Computed values

Calculations on NbMoSi4 (space group C2/m) (at 3 GPa) with optB88-vdW yield a computed band gap of 0.0 eV.
With DFT-HSE06, we obtain for Cs$_{2}$AuAs (space group #63) ((001)-plane biaxial strain: +1.5%) a computed band gap of 1.5 eV.
With DFT-HSE06, we obtain for Zr$_{2}$C (space group #164) a computed band gap of 0.0 eV.
In experiments on unstrained MgSiN2 (Pna21), the band gap is 5.6 eV (X-ray emission and absorption). Calculations on chalcopyrite MgSiN$_{2}$ (space group #122) ((001)-plane biaxial strain: +2%) with DFT-HSE06 yield a computed band gap of 4.9 eV.
With DFT-r2SCAN, we obtain for La$_{2}$RuAlO$_{6}$ (space group #148) a computed band gap of 0.0 eV.
Calculations on ordered Cd$_{0.5}$Zn$_{0.5}$GeBi$_{2}$ (space group #82) (biaxially strained by -4.5% in the (001) plane, cell otherwise fixed) with DFT-HSE06 yield a computed band gap of 0.0 eV.
With DFT-HSE06, we obtain for Mg$_{7}$S$_{2}$Se$_{3}$Te$_{2}$ (space group #160) (biaxially strained by +2% in the (0001) plane, cell otherwise fixed) a computed band gap of 2.3 eV.
With DFT-HSE06, we obtain for CaZrHf2O7 (space group C2) (+2% biaxial strain in the (001) plane, other dimensions held) a computed band gap of 6.0 eV.
Calculations on ordered Cd$_{0.25}$Zn$_{0.75}$S$_{0.75}$Te$_{0.25}$ (space group #156) with GW (G0W0 from HSE06) yield a computed band gap of 1.6 eV.
In the lab, unstrained SrHfO3 (cubic perovskite, Pm-3m) shows a band gap of 6.1 eV. With DFT-r2SCAN, we obtain for SrHfO3 (space group Cmcm) (+3% biaxial strain in the (001) plane) a computed band gap of 3.5 eV.
With vdW-DF3-opt1, we obtain for SrMgGa$_{3}$ (space group #119) (same cell size and shape as SrMgAl$_{3}$) a computed band gap of 0.0 eV.
Calculations on ordered In$_{2}$As$_{0.5}$P$_{0.5}$Bi (space group #82) with HISS yield a computed band gap of 0.0 eV.
With HSE03, we obtain for LaYMn$_{2}$Ru$_{2}$P$_{4}$ (space group #21) a computed band gap of 0.0 eV.
In experiments on MgGeO3 (Pbca), the optical gap is 5.68 eV (polycrystal, 295 K, diffuse reflectance). With HSE06@PBE, we obtain for MgGeO$_{3}$ ilmenite a computed band gap of 5.7 eV.
Calculations on Ca$_{2}$MgN$_{2}$ (space group #12) ((001)-plane biaxial strain: +0.5%) with DFT-HSE06 yield a computed band gap of 1.1 eV.
With BEEF-vdW, we obtain for Ca$_{9}$Te$_{2}$Se (space group #12) a computed band gap of 0.0 eV.
Calculations on AgBrCl (space group #10) with rVV10 yield a computed band gap of 0.0 eV.
With DFT-HSE06, we obtain for ordered Ba$_{0.5}$Sr$_{0.5}$CaLa$_{2}$O$_{5}$ (space group #97) a computed band gap of 4.5 eV.
Calculations on RhSc$_{3}$S$_{6}$ (space group #148) with DD-PBE0 yield a computed band gap of 1.1 eV.
Experiment gives unstrained KTa0.5Nb0.5O3 (alloy) a band gap of 3.6 eV. Calculations on ordered KTa$_{0.5}$Nb$_{0.5}$O$_{3}$ (space group #44) ((010)-plane biaxial strain: -1%) with rev-vdW-DF2 (remark: doubtful: the cell's symmetry or starting geometry may have kept it from a lower structure) yield a computed band gap of 1.9 eV.
With r²SCAN0, we obtain for Lu5YO9 (space group P31m) a computed band gap of 6.8 eV.
Calculations on TiAl$_{3}$Co$_{4}$ (space group #229) with r²SCAN+SOC yield a computed band gap of 0.0 eV.
Calculations on ordered In$_{0.5}$Al$_{0.5}$As$_{0.5}$Sb$_{0.5}$ (space group #25) with DFT (LDA) yield a computed band gap of 0.0 eV.
With TM, we obtain for ZrNiAl-type LaPdSn (+1.5% uniaxial deformation along [11-20]) a computed band gap of 0.0 eV.
As measured, ZnPS3 (C2/m) has a band gap of 3.5 eV. Calculations on ZnPS$_{3}$ (space group #12) with r²SCAN+D3(BJ) yield a computed band gap of 2.6 eV.
With WC, we obtain for Sr4S3Se (space group P4/mmm) (at 0.5 GPa) a computed band gap of 2.2 eV.
With DFT-HSE06, we obtain for Sc$_{3}$InO (space group #221) a computed band gap of 0.0 eV.
With DFT (LDA), we obtain for ordered Ge$_{0.25}$Sn$_{0.625}$Si$_{0.125}$ (space group #35) ((001)-plane biaxial strain: -3%) a computed band gap of 0.0 eV.
Calculations on PbZn$_{3}$Se$_{2}$Te$_{2}$ (space group #6) with DFT-HSE06 yield a computed band gap of 1.8 eV.
With r²SCANh, we obtain for AgZn$_{2}$InO$_{4}$ (space group #121) a computed band gap of 0.9 eV.
Calculations on In$_{7}$P$_{6}$Sb (space group #160) ([1-100], [11-20] shear strain component = +3%) with PBE0+SOC yield a computed band gap of 0.4 eV.
Calculations on BeCdO$_{2}$ (space group #122) (under 1.5 GPa) with TPSSh yield a computed band gap of 2.3 eV.